When holes in Ag2PdO2 (space group Immm) is calculated with r2SCAN with spin–orbit coupling (remark: The undoped crystal's own electrons and holes change the coefficient by 10 μV/K or more up to 10¹⁸ per cm³ at 300 K, up to 10²⁰ at 600 K and up to 10²⁰ at 900 K, and the second set's often at heavier doping and lower temperature too. Those values, of which some even have their sign reversed, hang on the gap, and on giving electrons and holes the same relaxation time. r2SCAN usually makes a gap too narrow. HSE06 gives these bands a gap of 1.10 eV), the max. power factor/τ (T = 300 K) is 16 ×10¹⁰ W/(m K² s), the max. power factor/τ (T = 600 K) is 41 ×10¹⁰ W/(m K² s) and the max. power factor/τ (T = 900 K) is 65 ×10¹⁰ W/(m K² s).
We ran r2SCAN+rVV10 on NdPdBi (space group F-43m) (at 600 K) and found that its phonon thermal conductivity (κ_ph) is 2.5 W/(m·K), its isotope-pure lattice thermal conductivity (LTC) is 2.5 W/(m·K), its κ_L at 100 nm grain size is 1.8 W/(m·K), its thermal diffusivity of the lattice is 1.6 mm²/s, its C_V is 1.58 MJ/(m³ K) and its anharmonic linewidth/frequency (heat-capacity-weighted, %) is 2.1.
We ran r2SCAN and r2SCAN+rVV10 on Mg2TeSe (space group Cm) and found that its n for E ∥ (θ = 36° from z, φ = 180° from x) is 2.161, its n_b is 2.162 and its n for E ∥ (θ = 54° from z, φ = 0° from x) is 2.163.
We ran HSE06 with spin–orbit coupling on stannite CuZn2GaSe4 (space group I-42m) and found that its intrinsic Seebeck coefficient at 900 K with DOS scattering is -962 μV/K.
We ran r2SCAN with spin–orbit coupling on electrons in LiAlSiO4·H2O (space group Pna21) and found that its thermoelectric power at 900 K and a carrier density of 1e+18 cm⁻³ is -552 μV/K, its thermoelectric power at 900 K and a carrier density of 1e+19 cm⁻³ is -355 μV/K and its thermoelectric power at 900 K and a carrier density of 1e+20 cm⁻³ is -170 μV/K.
We ran r2SCAN on Sc6MoO12 (space group R-3) and found that its heat capacity per unit mass at 300 K is 0.651 kJ/(kg K).
We ran r2SCAN with spin–orbit coupling on TlCuZrS3 (space group Cmcm) (remark: The undoped crystal's own electrons and holes change the coefficient by 10 μV/K or more up to 10¹⁹ per cm³ at 900 K, and the second set's often at heavier doping and lower temperature too. Those values hang on the gap, and on giving electrons and holes the same relaxation time. r2SCAN usually makes a gap too narrow. HSE06 gives these bands a gap of 1.54 eV) and found that its intrinsic carrier concentration at 600 K is 3.1e+16 per cm³ and its intrinsic carrier concentration at 900 K is 1.1e+18 per cm³.
When electrons in Cu2CdO4 (space group I41/a) is calculated with r2SCAN with spin–orbit coupling (remark: The undoped crystal's own electrons and holes change the coefficient by 10 μV/K or more up to 10¹⁹ per cm³ at 600 K and up to 10²⁰ at 900 K, and the second set's often at heavier doping and lower temperature too. Those values hang on the gap, and on giving electrons and holes the same relaxation time. r2SCAN usually makes a gap too narrow. HSE06 gives these bands a gap of 1.76 eV), the thermoelectric power at 900 K and a carrier density of 1e+18 cm⁻³ is -246 μV/K, the thermoelectric power at 900 K and a carrier density of 1e+19 cm⁻³ is -298 μV/K, the thermoelectric power at 900 K and a carrier density of 1e+20 cm⁻³ is -328 μV/K and the thermoelectric power at 900 K and a carrier density of 1e+21 cm⁻³ is -149 μV/K.
When LaY3O6 (space group Ia-3) (T/K = 300) is calculated with r2SCAN, the size of cubic forces relative to harmonic forces in per cent for classical thermal motion is 14, the four-phonon scattering as a percentage of all scattering of heat-carrying phonons is 2 and the percentage contribution of tunneling to thermal conductivity is 9.
When MgAs2O6 (space group P63/mcm) (T/K = 300) is calculated with r2SCAN, the frequency ω at which the normalized cumulative κ_L reaches 50% is 106 cm^-1 and the frequency ω at which the normalized cumulative κ_L reaches 90% is 303 cm^-1.
We ran HSE06 with spin–orbit coupling on conduction electrons in beta-WP2 and found that its thermoelectric power at 300 K and a carrier density of 1e+18 cm⁻³ is 3 μV/K, its thermoelectric power at 300 K and a carrier density of 1e+19 cm⁻³ is 3 μV/K, its thermoelectric power at 300 K and a carrier density of 1e+20 cm⁻³ is 3 μV/K and its thermoelectric power at 300 K and a carrier density of 1e+21 cm⁻³ is -2 μV/K.
When CaLa2S2F4 (space group I4/mmm) is calculated with r2SCAN, the hull distance is 5 meV atom⁻¹, the energy of cohesion is 5.87 eV atom⁻¹ and the theoretical density is 4.90 g/cm^3.
When CuAuIn2S4 (space group Fmm2) is calculated with r2SCAN, the square of the largest thickness-shear coupling factor k is 3.7 %, the largest effective transverse piezoelectric coefficient of a clamped film is 0.26 C/m2 and the max. energy harvesting FoM is 0.66 GPa.
We ran HSE06 with spin–orbit coupling on conduction electrons in LaZnSn (space group P63/mmc) and found that its thermoelectric power at 900 K and a carrier density of 1e+18 cm⁻³ is -37 μV/K, its thermoelectric power at 900 K and a carrier density of 1e+19 cm⁻³ is -37 μV/K, its thermoelectric power at 900 K and a carrier density of 1e+20 cm⁻³ is -38 μV/K and its thermoelectric power at 900 K and a carrier density of 1e+21 cm⁻³ is -35 μV/K.
We ran r2SCAN on Ag2TeO4 (space group C2/m) and found that its average phonon wavenumber is 301 cm^-1, its Debye temperature from the first moment of the phonon density of states is 577 K, its max. phononic bandgap width is 66 cm^-1, its ZPE is 55.9 meV atom⁻¹ and its constant-volume specific heat capacity at 298 K is 0.347 kJ/(kg K).
When 12R-Ba4CeMn3O12 (T/K = 600) is calculated with r2SCAN+U, the lattice thermal conductivity (κ_l) along [100] is 1.6 W/(m·K), the κ_L along b is 1.6 W/(m·K) and the κ_L,c is 1.7 W/(m·K).
We ran r2SCAN with spin–orbit coupling on conduction electrons in AuSn2As3 (space group Cc) (remark: The undoped crystal's own electrons and holes change the coefficient by 10 μV/K or more up to 10²⁰ per cm³ at 300 K, up to 10²⁰ at 600 K and up to 10²⁰ at 900 K, and the second set's often at heavier doping and lower temperature too. Those values hang on the overlap, and on giving electrons and holes the same relaxation time. r2SCAN can close a real gap. HSE06 gives these bands no gap) and found that its thermoelectric power at 300 K and a carrier density of 1e+18 cm⁻³ is -10 μV/K, its thermoelectric power at 300 K and a carrier density of 1e+19 cm⁻³ is -11 μV/K, its thermoelectric power at 300 K and a carrier density of 1e+20 cm⁻³ is -17 μV/K and its thermoelectric power at 300 K and a carrier density of 1e+21 cm⁻³ is -29 μV/K.
When BaIrIn2 (space group Cmcm) is calculated with PBEsol with spin–orbit coupling, the ρ_a(300 K) is 30 μΩ-cm, the b-axis resistivity at 300 K is 89 μΩ-cm and the c-axis resistivity at 300 K is 56 μΩ-cm.
We ran HSE06 with spin–orbit coupling on holes in LiMgN (space group Pnma) and found that its thermoelectric power at 300 K and a carrier density of 1e+18 cm⁻³ is 665 μV/K, its thermoelectric power at 300 K and a carrier density of 1e+19 cm⁻³ is 469 μV/K, its thermoelectric power at 300 K and a carrier density of 1e+20 cm⁻³ is 283 μV/K and its thermoelectric power at 300 K and a carrier density of 1e+21 cm⁻³ is 137 μV/K.
We ran r2SCAN on BaSrO2 (space group R-3m) and found that its elastic compliance sum S11 + S12 at 0 K is 6.67 1/TPa, its 0 K compliance matrix element S13 is -2.45 1/TPa and its 0 K compliance matrix element S33 is 8.75 1/TPa.
We ran r2SCAN and HSE06 on scheelite EuVO4 and found that its electronic dielectric constant is 4.50, its vibrational part of the static dielectric constant is 13.9, its RI is 2.12, its optical anisotropy Δn is 0.070, its sub-bandgap reflectance is 0.129 and its electronic contribution to the polarizability is 9.50 Å³ per formula unit.
We ran r2SCAN and r2SCAN+rVV10 on TlYTe2 (space group R-3m) and found that its highest longitudinal-optic (LO) polar mode frequency is 195 cm^-1.
We ran r2SCAN on Ca3V2O8 (space group C2/m) and found that its bulk modulus B is 68 GPa. When Ca3V2O8 (trigonal whitlockite-related, R3c) is measured, the bulk modulus is 69 GPa (296 K, high-pressure synchrotron powder XRD).
We ran r2SCAN+rVV10 on ordered BaSe0.2S0.8 (space group Immm) and found that its barium phonon band centre is 89 cm^-1, its selenium phonon band centre is 116 cm^-1 and its sulfur phonon band centre is 174 cm^-1.